Simulation summary

lacunar spinel GaV<sub>4</sub>Se<sub>8</sub> in F-43m by DFT-PBEsol → a-axis length 10.049 Å; vs lab value: a = 10.141 Å (cubic lacunar spinel, powder, 300 K, x-ray diffraction)
skutterudite Ru$_{4}$CeSb$_{12}$ by DFT-PBE → rigidity modulus μ of the isotropic aggregate 55.8 GPa, isotropic modulus of elasticity E 140 GPa, orientation-averaged Poisson's ratio 0.254, single-crystal elastic constant C11 196 GPa, single-crystal elastic constant C12 44.6 GPa, single-crystal elastic constant C13 44.6 GPa; vs lab value: C11 = 155 GPa (filled skutterudite, single crystal, 4.2 K, ultrasonic phase comparison)
orthorhombic yttrium tritelluride in Cmcm by revPBE (remark: it relaxed far from the starting structure) → E<sub>f</sub> -0.93 eV atom⁻¹
CaFeSi<sub>2</sub>O<sub>6</sub> hedenbergite by revPBE, Reuss's bound, as under hydrostatic pressure → K<sub>0</sub> 84 GPa; vs lab value: bulk modulus = 118 GPa (single crystal, single-crystal X-ray P-V data to 9.97 GPa)